DFT results

Within r2SCAN, Chevrel-phase TlMo6S8 (remark: the magnetic order is undecided) is found to have a net spin moment of 0.08 μB/atom. Within a learned potential, which relaxed it where DFT didn't, Cs3LaTe6 (cesium lanthanum telluride) (space group R-3c, No. 167) is found to have a relaxed volume (MLIP only) of 45.66 Å^3/atom, a formation energy of the structure optimised solely with a machine-learnt potential of -1.001 eV per atom and an energy relative to competing phases after MLIP-only relaxation of 148 meV atom⁻¹. Within r2SCAN+rVV10, K2Li2TiS4 (potassium lithium titanium sulfide) (space group I-42m, No. 121) is found to have a computed energy band gap of 2.96 eV. VOF3 (space group P2_1/c, No. 14) was studied in HSE06, where its computed energy band gap equals 5.40 eV. Within HSE06, BaTa2Se3S (space group Cmm2, No. 35) is found to have a computed energy band gap of 0.84 eV. Within r2SCAN, Li2Tl(CN)3 (space group Cm) is found to have a ΔH_f of -0.05 eV per atom. Within r2SCAN, hexagonal CsCuCl3 (space group P6_122, No. 178) is found to have a volume per atom of 27.8 Å^3/atom. Measurements on it find a volume of 26.94 Å³/atom (diffraction). Na2ZnH4 (sodium zinc hydride) (space group Cmcm, No. 63) was studied in r2SCAN, where its bulk modulus B_0 equals 25 GPa. NiCuAl3 (space group P3m1) was studied in r2SCAN, where its volume per atom equals 14.0 Å^3/atom. KLuAgTe4 (potassium lutetium silver telluride) (space group P4/nmm, No. 129) was studied in r2SCAN+rVV10, where its volume per atom equals 29.2 Å^3/atom. Cd2NiO4 (cadmium nickel oxide) (space group Fd-3m, No. 227) was studied in r2SCAN, where its ΔH_f equals -0.88 eV per atom. SrPb intermetallic (space group P4/mmm, No. 123) was studied in PBE, where its ΔH_f equals -0.52 eV per atom. Sr2LuSbO6 (space group Fm-3m) (compare: structure) was studied in PBEsol against the same structure, where its relative energy ΔE_PBEsol referenced to the lower-energy structure reported for the trial equals 45 meV atom⁻¹. Within r2SCAN, Li3BaCuSe3 (space group Pmm2) is found to have a r2SCAN high-frequency relative permittivity of 5.83. Within HSE06, AgBiTe2 (space group R-3m) is found to have a computed energy band gap of 0.27 eV. As measured, AgBiTe2 (rocksalt (B1), Fm-3m) has a band gap of 0.3 eV. Within r2SCAN, Ir2FeAl intermetallic (space group Fm-3m, No. 225) is found to have a largest atom-resolved magnetic moment of 3.42 μ_B, a saturation magnetic polarisation J_s of 0.98 T, an abs(P(E_F)) of 72 % and an energy gain of the FM state over the most stable alternative spin configuration of 30 meV per magnetic atom. Within HSE06, BaGa2Se4 (barium gallium selenide) (space group Cccm, No. 66) is found to have a computed energy band gap of 2.85 eV. BaZnF4 (space group Cmcm) was studied in r2SCAN+rVV10, where its bulk modulus B_0 equals 72 GPa. Within r2SCAN+U, Fe3CrO6 (iron chromium oxide) (space group Cm, No. 8) is found to have a volume per atom of 11.0 Å^3/atom. TiVFe2Co4 intermetallic (space group P4/mmm, No. 123) was studied in r2SCAN, where its net spin moment equals 1.56 μB/atom. La4Mg4Pb5 intermetallic (space group I4/mmm, No. 139) was studied in r2SCAN, where its net spin moment equals 0.00 μB/atom. Within r2SCAN, LiFe7N2 (lithium iron nitride) (space group I4/mmm, No. 139) is found to have a ΔH_f of -0.10 eV per atom. Within r2SCAN, Li14MgO8 (space group F-43m) is found to have a ΔH_f of -2.01 eV per atom. MnCr2O2F4 (space group P4_2/mnm, No. 136) was studied in r2SCAN+U, where its net spin moment equals 0.00 μB/atom.